KNH2 (P21/m): calculated and measured properties

### Formation energy
| source | value | notes |
|---|---|---|
| vdW-DF3-opt2 | -0.413 eV/atom | calculated |
| r²SCAN | -0.421 eV/atom | calculated |
| SCAN+rVV10 | -0.467 eV/atom | calculated |
| RPA@r²SCAN | -0.358 eV/atom | calculated |
| r²SCAN+D4 | -0.44 eV/atom | calculated |
| optB86b-vdW | -0.409 eV/atom | calculated |
| r²SCAN+D3 | -0.462 eV/atom | calculated |
| GGA-PBEsol | -0.402 eV/atom | calculated |
| r²SCAN+rVV10 | -0.452 eV/atom | calculated |
| SCAN | -0.433 eV/atom | calculated |
| HSE06+D3 | -0.447 eV/atom | calculated |
| rev-vdW-DF2 | -0.39 eV/atom | calculated |
| PET-OMAD-S (machine-learned potential) | -0.416 eV/atom | calculated |
| optB88-vdW | -0.438 eV/atom | calculated |
| experiment | -118 kJ/mol, or -0.306 eV/atom | formation enthalpy, 298 K |
| experiment | -129 kJ/mol, or -0.334 eV/atom | formation enthalpy, 298 K |
| experiment | -28.25 kcal/mol, or -0.3063 eV/atom | formation enthalpy, 298 K |
| experiment | -28.3 kcal/mol, or -0.307 eV/atom | formation enthalpy, 298 K |

### Volume
| source | value | notes |
|---|---|---|
| WC | 12.64 Å³/atom | calculated |
| HSE06+D3 | 12.41 Å³/atom | calculated |
| PET-MAD-S 1.6 (machine-learned potential) | 13.02 Å³/atom | calculated |
| SG4 | 13.14 Å³/atom | calculated |
| GGA-PBEsol | 12.85 Å³/atom | calculated |
| PET-OMAD-S (machine-learned potential) | 12.87 Å³/atom | calculated |
| AM05 | 13.61 Å³/atom | calculated |
| r²SCAN+rVV10 | 12.69 Å³/atom | calculated |
| optB88-vdW | 13.07 Å³/atom | calculated |
| SCAN | 12.86 Å³/atom | calculated |
| r²SCAN | 13.11 Å³/atom | calculated |
| optB86b-vdW | 12.96 Å³/atom | calculated |
| r²SCAN+D4 | 12.88 Å³/atom | calculated |
| rev-vdW-DF2 | 13.1 Å³/atom | calculated |
| experiment | 13.86 Å³/atom | diffraction |

### Highest zone-center phonon (calculated without LO-TO splitting)
| source | value | notes |
|---|---|---|
| r²SCAN+rVV10 | 3434 cm⁻¹ | calculated |
| AM05 | 3350 cm⁻¹ | calculated |
| r²SCAN+D4 | 3431 cm⁻¹ | calculated |
| GGA-PBEsol | 3343 cm⁻¹ | calculated |
| r²SCAN | 3440 cm⁻¹ | calculated |
| experiment | 3253 cm⁻¹ | powder, 295 K, ATR FT-IR |